First-principles data

Formula  Symmetry  System  Method  Computed bandgap [eV]  experiment
arsenolamprite (arsenic)  -  +1.5% uniaxial strain along [001]  DFT-LDA  0.0  unstrained As (black arsenic, Cmce): band gap = 0.3 eV (direct, bulk)
hexagonal MoWTe4  P-6m2, No. 187  +3% biaxial strain in the (0001) plane, other dimensions held  HSE06@PBE  1.0  -
rhombohedral V2CSi  R-3m, No. 166  on the lattice of Ta2CSi  DFT-LDA  0.0  -
hexagonal Al5C3N  P6_3/mmc, No. 194  +1% uniaxial strain along [0001]  GGA-PBEsol  1.3  unstrained Al5C3N (alloy, P63/mmc): band gap = 2.2 eV